Simulation summary

AlCuSe2 (R-3m)
functional: PBE+D3(BJ)
static dielectric constant: 10.7
measured: AlCuSe2 (I-42d): static permittivity = 8.28 (in the basal plane, polarised infrared reflectivity)

Al2As7GaIn4 (R3m)
functional: MACE-MPA-0 (machine-learned potential)
volume: 26.9 Å³/atom

Al3GaIn2N6 (Cm)
functional: MACE-MPA-0+D3(BJ) (machine-learned potential)
formation energy: -0.85 eV/atom

Co2Cu2Ni (Imm2)
functional: PBEsol
longest distance from Cu to its first shell of neighbours: 2.506 Å

Ni3In2Bi2 (C2/m), +1.5% biaxial strain in the (100) plane
functional: PBEsol
volume: 19.2 Å³/atom

Sn2Ge3SiN8 (Pm)
functional: PBE0@PBE
calculated band gap: 3.15 eV

ordered In0.25Ga0.75Sb (P-4m2)
functional: PET-MAD-S 1.6 (machine-learned potential)
shear modulus (Hill average): 26.01 GPa
Young's modulus (Hill average): 65.68 GPa
elastic constant C11: 85.44 GPa
elastic constant C12: 17.56 GPa
elastic constant C13: 34.71 GPa
elastic constant C33: 70.32 GPa

Ag3AsO3 (R3c), under biaxial strain of +2% in the (0001) plane
functional: SevenNet-0 (machine-learned potential)
energy relative to the unstrained cell: 2.729 meV/atom
mean in-plane stress, positive in tension: 1.455 GPa

Pb4SeSnTe4 (R3m)
functional: PET-OMAD-S (machine-learned potential)
volume: 31.9 Å³/atom

LuScB2S6 (R-3)
functional: r²SCAN
volume: 20.1 Å³/atom

Ge6Si5Sn (C2), +2% [010] uniaxial strain
functional: PBEsol
mean electron effective mass: 0.26 m_e

HgMgO3Zn (P3m1)
functional: PBEsol
bulk modulus: 114 GPa

Bi2Br2OS (P-4m2)
functional: MACE-MPA-0+D3(BJ) (machine-learned potential)
formation energy: -0.88 eV/atom

MoSSe, 2D slab, uniaxially strained by +2.4% along a shortest lattice vector
functional: PET-OMAD-S (machine-learned potential)
lowest optical phonon at the zone centre (negative if imaginary): 200.4 cm⁻¹

ordered CdGe0.5Si0.5O3 (R3)
functional: SevenNet-0 (machine-learned potential)
volume: 11.3 Å³/atom

CHfNTi (P3m1)
functional: PBE
volume: 11.1 Å³/atom

Cd6S3SeTe2 (P3m1), +3% biaxial strain in the (0001) plane
functional: PBE
strain normal to the (0001) plane: -2.514 %

ZnFe2S4 (Fd-3m)
functional: PBEsol
formation energy: -0.55 eV/atom

Al3B4N7 (Cm), external pressure of 6 GPa
functional: r²SCAN+rVV10
lattice constant a: 7.286 Å
lattice constant b: 5.828 Å
lattice constant c: 7.218 Å
density: 2.759 g/cm³
mean distance to the nearest neighbour: 1.510 Å
shortest distance from N to its first shell of neighbours: 1.404 Å

Cd8Se5Te3 (P3m1), -3% biaxial strain in the (0001) plane
functional: Stillinger-Weber (force field)
volume: 28.7 Å³/atom

ordered In0.75Ga0.25Se (P3m1)
functional: PBE+D3(BJ)
volume: 28.2 Å³/atom

NiZn2V6O18 (P-1)
functional: PBE+U
largest spin moment on one atom: 1.770 μB

Nb2PtRu (P4/mmm)
functional: vdW-DF2
remark: doubtful
density of states within about 0.2 eV of the Fermi level: 0.871 states/eV per atom

ordered In0.8Al0.2Sb (Imm2), external pressure of 1 GPa
functional: PBEsol
volume: 32.8 Å³/atom